Crystal; Symmetry; Theory; Modulus of elasticity in shear [GPa]; Young's modulus (Y) [GPa]; observed
Y3GaO6; Cmc21; r²SCAN; 68; 178; -
ordoñezite (ZnSb2O6); -; r²SCAN; 95; 245.3; -
Hf2Pd; I4/mmm; r2SCAN+rVV10; 60; 159; -
A15 V3Sb; Pm-3n; r²SCAN; 85; 223; -
beta-NaAlO2; -; r2SCAN+rVV10; 46; 117; -
La2Y2Rh3; C2/m; r²SCAN; 11; 31; -
La5AsS4; I4/mmm; r²SCAN; 43; 110; -
Cd(OH)Cl; P-3m1; r2SCAN+D4; 14; 37; -
nitratine (NaNO3); R-3c; r2SCAN+rVV10; 17; 44; shear modulus = 12 GPa (nitratine, single crystal, 298 K, isotropic average)
Bi4Nb2O11; P-1; r²SCAN; 42; 106; -
Sr2Nb5O9; P4/mmm; r2SCAN+rVV10; 112; 284; -
Li2MgF4; P4122; r2SCAN+rVV10; 35; 89; -
Co3PdO6; P2/m; r²SCAN; 97; 255; -
Na4SiO4; P-1; r²SCAN; 35; 89; -
Ti2NbBi; P42/mmc; r²SCAN; 33; 90; -
Li2Ca2Cu15; R-3m; r²SCAN; 46; 121; -
Ti4C3N; R-3m; r²SCAN; 211; 502; -
Sm2Pd2In; P4/mbm; r²SCAN; 32; 86; -
Hf4N5; I4/m; r²SCAN; 150; 369; -
YThN2; P4/mmm; r²SCAN; 103; 259; -
CrTi4N5; I4/m; r²SCAN; 190; 465; -
TiNb5C5; C2/m; r²SCAN; 171; 422; -
olivine Fe2SiS4; -; r²SCAN; 34; 89; -
cubic GaN; -; r2SCAN+rVV10; 112; 284; "GaN (F-43m): Young's modulus = 293 GPa (film, Berkovich nanoindentation); GaN (P63mc): shear modulus = 118 GPa"